crystal; space group; system; functional; average volume per atom [Å^3/atom]; experiment
rhombohedral Hf5C4N; R-3m; +1.2% (0001) biaxial strain; PBEsol; 12.3; -
Sn3Si; P-4m2; -; GFN1-xTB (tight binding); 30.6; -
VW2N3; R32; -; PET-OMat-S (machine-learned potential); 9.8; -
MoReCo2P2; Pmn21; -; PBE; 12.0; -
tetragonal HfO2; P4_2/nmc; -; MACE-MPA-0 (machine-learned potential); 11.3; HfO2 (P21/c): volume 11.53 Å³/atom (diffraction)
orthorhombic W2IrPt; Pmm2; -2.25% (100) biaxial strain; PET-MAD-S 1.6 (machine-learned potential); 14.7; -
cubic Fe; Im-3m; +1.6% (001) biaxial strain; MACE-MPA-0 (machine-learned potential); 12.1; unstrained Fe (Im-3m): volume 11.70 Å³/atom (8 K, diffraction)
Mn2STe; R-3m; +2.4% uniaxial strain along [0001]; PBEsol; 18.2; -
Al5N2PAs2; R3m; -; PBE; 17.4; -
tetragonal K6BiAs; P4/mmm; -; LDA; 32.9; -
cubic HfSiO4; F-43m; -; SevenNet-l3i5 (machine-learned potential); 23.4; HfSiO4 (I41/amd): volume 10.73 Å³/atom (diffraction)
cubic MgH2; Fm-3m; -; MS2; 8.7; MgH2 (P42/mnm): volume 10.27 Å³/atom (diffraction)
Cd2Zn2Se3Te; Cm; -3% biaxial strain in the (001) plane; SevenNet-0 (machine-learned potential); 27.4; -
monoclinic Nb2WMo; P2/m; -2.4% (100) biaxial strain; r²SCAN; 16.5; -
rhombohedral Ca2BVO6; R3; -; PBEsol; 11.4; -
tetragonal MgZnO2; P-4m2; +0.5% (001) biaxial strain; PBE; 12.3; -